Task: estimate the DFT (PBEsol) result for tetragonal PbBi2Te4 (I-4m2) (pressurized to 3 GPa).
Answer: a-axis length 6.143 Å, cell length c 12.15 Å, mass density 8.222 g/cm³ and average nearest-neighbor distance 3.045 Å
In experiments on PbBi2Te4 (trigonal, R-3m) at ambient pressure, the density is 7.92 g/cm³.

Q: What does DFT (PBEsol) give for orthorhombic MgInB2C2 (Pmm2)?
A: The formation energy per atom is 0.32 eV per atom.

Task: estimate the SevenNet-l3i5 (machine-learned potential) result for tetragonal Ba2CoNiTe4 (P4mm) (remark: without LO-TO splitting).
Answer: maximum zone-center phonon frequency (no LO-TO splitting) 155 1/cm

Task: estimate the rigid-ion Morse (force field) result for orthorhombic SrSc2TiO6 (Imm2) (remark: without LO-TO splitting).
Answer: maximum zone-center phonon frequency (no LO-TO splitting) 829 1/cm

Q: What does DFT (r2SCAN) give for AlB2-type VB2 (P6/mmm) (at 16 GPa)?
A: The mean atomic volume is 7.4 A^3/atom.
When VB2 (P6/mmm) at ambient pressure is measured, the volume is 7.82 Å³/atom (diffraction).

Q: What does DFT (PBE) give for orthorhombic Ti8CN3 (C222) (pressurized to 12 GPa)?
A: The DOS within ~0.4 eV of EF is 0.494 states/eV per atom.

Task: estimate the SevenNet-0 (machine-learned potential) result for orthorhombic Al4Sb3P (Amm2) (Ima2 atomic arrangement).
Answer: energy difference ΔE with respect to the P-43m ordered configuration 3.464 meV/atom

Q: What does PBEsol+D3 give for LiAuTe (Fddd) (+3% uniaxial strain along [010])?
A: The calculated lowest direct bandgap is 1.518 eV.

Q: What does HSE06@PBE give for orthorhombic Pb2BiTaO6 (Amm2) (+3% (100) biaxial strain)?
A: The calculated energy gap is 2.84 eV.

Q: What does DFT (PBEsol) give for Ba2Hf7O16 (R-3)?
A: The a-axis length is 6.413 Å, the cell length c is 26.95 Å, the mass density is 9.240 g/cm³ and the average nearest-neighbor distance is 2.123 Å.

Q: What does MS2 give for tetragonal RbGeBr2I (P4/mmm) (remark: doubtful: it includes the strain energy of another functional's geometry)?
A: The formation energy per atom is -1.09 eV per atom.

Q: What does DFT (PBE) give for rhombohedral SnSi3 (R-3m)?
A: The calculated energy gap is 0.18 eV.

Q: What does DFT (PBEsol) give for triclinic Hf2ZrGe3N8 (P1) (remark: doubtful)?
A: The formation energy per atom is -0.72 eV per atom.

Task: estimate the DFT (PBEsol) result for In2GaAlN4 (P3m1).
Answer: a-axis length 3.333 Å, cell length c 10.94 Å, mass density 6.032 g/cm³, average nearest-neighbor distance 1.989 Å, shortest N–neighbor distance in the first coordination shell 1.887 Å and distance from nitrogen to the furthest atom in its first coordination sphere 2.185 Å

Task: estimate the PBE0 result for tetragonal zirconium titanate (P-4m2) (pressurized to 2 GPa).
Answer: calculated energy gap 4.59 eV
When ZrTiO4 (alloy, Pbcn) at ambient pressure is measured, the band gap is 3.65 eV (diffuse reflectance at room temperature).

Task: estimate the SevenNet-0 (machine-learned potential) result for orthorhombic YVCoAu (Amm2) (pressurized to 2.5 GPa).
Answer: mean atomic volume 18.4 A^3/atom

Task: estimate the DFT (PBEsol) result for open-framework elemental silicon (Si24).
Answer: vt (polycrystal) 4.631 km s⁻¹ and Debye characteristic temperature from elastic data 550.7 K
When Si (Fd-3m) is measured, the transverse speed of sound is 5.33 km/s. When Si (phase not stated) is measured, the Debye temperature is 645 K (low-temperature value).

Task: estimate the DFT (PBE) result for hexagonal PbSiC2 (P63mc).
Answer: calculated energy gap 0.60 eV

Q: What does WC give for hexagonal HfSiC2 (P63mc) (+1.6% (0001) biaxial strain)?
A: The hole conductivity effective mass (directional harmonic mean) is 0.519 m_0.

Q: What does DFT (r2SCAN) give for trigonal GaBN2 (P3m1) (+1.6% (0001) biaxial strain)?
A: The strain perpendicular to the (0001) plane is -0.477 %.

Task: estimate the HSE03 result for a 2D slab of WTeSe (biaxially strained in plane by +2.25%).
Answer: ionization potential 5.13 eV

Task: estimate the DFT (LDA) result for 2H-tungsten(IV) selenide (uniaxial [11-20] strain of +1%).
Answer: calculated energy gap 0.81 eV
In experiments on unstrained WSe2 (2H, P63/mmc), the band gap is 1.3 eV (time-resolved ARPES).

Q: What does GW (G0W0@PBE) give for 1T-stannic selenide?
A: The calculated lowest direct bandgap is 1.358 eV.
In the lab, it shows a smallest direct gap of 1.62 eV (optical measurement).

Task: estimate the DFT (LDA) result for β-BiI (C2/m).
Answer: calculated energy gap 0.40 eV
Experiment gives it a band gap of 0.12 eV (at 316 K, by angle-resolved photoemission, on a single crystal).